Calculated properties

- Nb2O13Te4 (space group P-1): r2SCAN meta-GGA volume per atom 14.7 Å³/atom [experimental value: volume 14.45 Å³/atom (diffraction)]
- CN5O2Rb (space group Cc): r2SCAN meta-GGA bulk modulus divided by modulus of rigidity 2.00, P-wave velocity VP 3.23 km/s, vt 1.77 km/s, mean sound velocity vm 1.97 km/s, Debye characteristic temperature 237 K, amorphous limit of the lattice thermal conductivity 0.62 W/m-K